| compound | symmetry | system | method | remark | result | experiment |
|---|---|---|---|---|---|---|
| KTa₃O₈ (potassium tantalum oxide) | P2₁/c | - | r²SCAN | - | formation energy -2.99 eV per atom | - |
| HP3-SiS₂ | - | - | r²SCAN | - | shear modulus 22 GPa; Young's modulus 53 GPa | - |
| RaCu₂O₃ (radium copper oxide) | Cmmm | - | Boltzmann equation in r2SCAN+U | without scattering by spins | ratio of the best direction's lattice thermal conductivity to the worst's at 300 K by the Boltzmann equation in r2SCAN+U 2.37; lattice thermal conductivity in its worst direction at 300 K by the Boltzmann equation in r2SCAN+U 3.38 W/(m K); mean lattice thermal conductivity in r2SCAN+U at 300 K 6.00 W/(m K) | - |
| In₄Sb₂Se₉ | P-3c1 | - | perturbation theory (r2SCAN) | - | electronic permittivity, as AMSET was given it 13.7 | - |
| scheelite-type NaCeMo₂O₈ | I-4 | - | r2SCAN+U, with HSE06's ε∞ | - | highest vibration at Γ, with the longitudinal shift 924 cm⁻¹; largest principal refractive index 1.94 | - |
| rock-salt ZrN | Fm-3m | - | anisotropic Eliashberg theory in r2SCAN | - | superconducting temperature by anisotropic Eliashberg theory in r2SCAN, with any correction for spin-orbit coupling 14.3 K | - |
| double perovskite Sr₂CaMoO₆ | - | - | HSE06 | - | calculated least direct gap 3.83 eV | optical gap = 2.7 eV (at room temperature, from the onset of optical absorption) |
| Si₂TeS | P2₁/m | - | HSE06 with spin-orbit coupling | - | calculated band gap 0.43 eV | - |
| Mg₂HgZnSe₄ (magnesium mercury zinc selenide) | I-42m | - | HSE06 | - | calculated band gap 2.13 eV | - |
| cubic GdNiSb | - | - | r²SCAN | - | calculated band gap 0.46 eV | - |
| Zr4SiC3 | P63/mmc | - | r²SCAN | - | ratio of the second-greatest to the greatest of the three principal plasma energies 1; share of sunlight that a flat surface absorbs 48 %; transmittance of daylight through a film 10 nm thick 27 %; plasmonic quality −ε1/ε2 at 633 nm 0.00; reflectance at 633 nm 52 %; contrast of the reflectance between polarisations at 633 nm 6 points | - |
| intermetallic La₅Ni₂Al₃ | Cmcm | - | r²SCAN | - | plasma energy in r2SCAN 1.95 eV; resistivity at 300 K of a square wire 8 nm wide in r2SCAN 206.0 μΩ cm; phonon-limited resistivity at 77 K by Ziman's formula in r2SCAN 47.08 μΩ cm; Drude lifetime of the electrons at 300 K 5.62 fs; rise of the phonon-limited resistivity with temperature at 300 K in r2SCAN 0.347 % per K; ratio of the highest to the lowest resistivity by direction in r2SCAN 1.52 | - |
| Sc₄ZrN₅ (scandium zirconium nitride) | I4/mmm | - | isotropic Eliashberg theory in r2SCAN | - | superconducting temperature by isotropic Eliashberg theory 0.0 K | - |
| Ga₂TcCl₆ (gallium technetium chloride) | Fm-3m | - | r²SCAN | - | largest atomic moment 2.02 μB; magnetisation 0.00 T; lead of parallel spins over the best other order -15 meV per magnetic atom | - |
| stannite-type CuZn₂InS₄ | - | - | a photodiode's simulation (drift-diffusion, with HSE06's gap and carriers and r2SCAN's spectrum) | for evenly absorbed light, since the calculation absorbs none | photodiode bandwidth 4.83 GHz; saturation current density 795.4 A/cm² | - |
| Cu₅S₄ (copper sulfide) | I-42m | - | r2SCAN+rVV10 | - | shear modulus 29 GPa; Young's modulus 80 GPa | - |
| ScGe₃Te₆ | P2₁/m | - | r2SCAN+rVV10 | without scattering by electrons; metallic, and in good metals electrons carry most of the heat; the lattice part leaves out scattering by electrons, so may be too high | mean lattice thermal conductivity with one isotope of each element at 300 K by the Boltzmann equation in r2SCAN 0.83 W/(m K); lattice thermal conductivity in its best direction at 300 K by the Boltzmann equation in r2SCAN 1.71 W/(m K) | - |
| Sc₂(TeO₃)₃ | P2₁/c | - | Meep, on r2SCAN with the gap of HSE06 | - | efficiency of a flat lens's zone at 365 nm 66.5 % | - |
| intermetallic Ta₄Al₅ | I4/mmm | - | r²SCAN | - | net magnetic moment 0.00 μB per atom | - |
| wurtz-stannite Ag₂HgGeS₄ | Pmn2₁ | - | HSE06 | - | calculated least direct gap 1.32 eV | - |
| SrAlTaO₅ (strontium aluminum tantalum oxide) | C2/c | - | the Bethe-Salpeter equation for an X-ray absorption spectrum (on r2SCAN's bands) | at one of O's 3 sites | cross-section at the first peak of the O K edge by the Bethe-Salpeter equation 1.33 Mb | - |
| Er₃TlS (erbium thallium sulfide) | Pnma | - | r²SCAN | - | density 9.65 g/cm³; energy above competing phases 28 meV/atom; states at Fermi level 0.50 per eV per atom | - |
| Sc₂SnP (scandium tin phosphide) | P6₃/mmc | - | r²SCAN | - | net magnetic moment 0.00 μB per atom | - |
| Sc₅Se₆ (scandium selenide) | C2/m | (131) surface | r2SCAN+rVV10 | - | work function 3.35 eV | - |
| Rb2Tl12Te7 | P-3 | - | HSE06 | - | volume 38.5 Å³ per atom | - |
| CaPtGa4 | Cmcm | - | G0W0 from r2SCAN | - | lifetime of electrons at 2 eV by G0W0 14.0 fs; inelastic mean free path of electrons at 2 eV by G0W0 8.9 nm; inelastic mean free path of electrons at 5 eV by G0W0 1.3 nm; lifetime of holes at 2 eV by G0W0 8.1 fs; inelastic mean free path of holes at 2 eV by G0W0 4.4 nm | - |
| Bi₁₄MoO₂₄ (bismuth molybdenum oxide) | P1 | - | r2SCANh | - | calculated least direct gap 3.95 eV; calculated band gap with spin-orbit coupling 3.54 eV; density 8.51 g/cm³; energy above competing phases 0 meV/atom | - |
| In₃Te₂ (indium telluride) | P-3m1 | - | r2SCAN+rVV10 | - | density 6.31 g/cm³; energy above competing phases 129 meV/atom; cohesive energy 2.81 eV/atom; states at Fermi level 0.43 per eV per atom | - |
| LiPbI₃ (lithium lead iodide) | Cmc2₁ | - | HSE06+D3 | - | highest vibration at Γ, without the longitudinal shift, in HSE06 329 cm⁻¹; share of the strongest infrared line in the strength of all, in HSE06 30 %; strength of the strongest infrared line in HSE06 237 km/mol per formula unit; strength per volume of all the infrared lines in HSE06 4.26 km/mol per Å³; frequency of the strongest infrared line in HSE06 326 cm⁻¹ | - |
| pyrite-type IrO₂ | - | - | r²SCAN | - | volume 9.7 Å³ per atom | IrO2 (P42/mnm): volume = 10.68 Å³/atom (diffraction) |
| Ag₂SnTe₂Se | Cmc2₁ | - | r²SCAN | - | density 5.85 g/cm³; energy above competing phases 23 meV/atom; cohesive energy 2.87 eV/atom | - |
| intermetallic Y₂ZrPd₃Al₃ | Amm2 | - | r²SCAN | - | bulk modulus 112 GPa | - |